Crystal, Symmetry, Case, Functional, Remark, Result, observed
CuNa2CsO2, I4/mmm, -, HSE06, -, computed max. energy gap near EF 3.536 eV; computed electronic gap between occupied and empty levels 3.536 eV, -
TiMnPtAl, F-43m, "Sc substituting for Ti, 1 in 8", DD-r²SCANH, -, computed max. energy gap near EF 0.585 eV; computed electronic gap between occupied and empty levels 0.000 eV, -
CuSiO3, P21/m, "Ni_Cu, on 1 of 6 sublattice sites", HSE06, "not the ground state; doubtful: the run may have ended in a false, metastable or unconverged electronic or spin state", computed max. energy gap near EF 3.840 eV; computed electronic gap between occupied and empty levels 3.840 eV; total spin magnetic moment of the cell 5 Bohr magnetons; maximum local spin moment 0.754 Bohr magnetons, "undoped CuSiO3 (dehydrated dioptase, R-3): band gap 3.52 eV (powder, 300 K, UV-VIS reflectance)"
WMnSr2O6, P21/c, -, HSE06, not the ground state, computed max. energy gap near EF 2.307 eV; computed electronic gap between occupied and empty levels 2.307 eV; maximum local spin moment 4.382 Bohr magnetons, "ordered moment 4.54 μB (for Mn, 2.4 K, neutron powder diffraction)"
BiSr4Br5, C2/m, "V_Br^{×} (site 3 of 3), 30-atom simulation cell", HSE06, -, computed max. energy gap near EF 0.730 eV; computed electronic gap between occupied and empty levels 0.730 eV; total spin magnetic moment of the cell 1 Bohr magnetons; maximum local spin moment 0.056 Bohr magnetons, -
PtSn4S9Se, P3m1, "V_Sn^{×} (site 3 of 4), 45-atom simulation cell", HSE06+D3(BJ), -, computed max. energy gap near EF 0.884 eV; computed electronic gap between occupied and empty levels 0.884 eV, -
SnTl2MgS4, I-42m, -, DD-r²SCANH, -, computed max. energy gap near EF 1.946 eV; computed electronic gap between occupied and empty levels 1.946 eV, -
SrLi2SiO4, I-42m, "Si_Li^{×}, 32-atom simulation cell", HSE06, -, computed max. energy gap near EF 2.240 eV; computed electronic gap between occupied and empty levels 2.240 eV; total spin magnetic moment of the cell 1 Bohr magnetons; maximum local spin moment 0.251 Bohr magnetons, -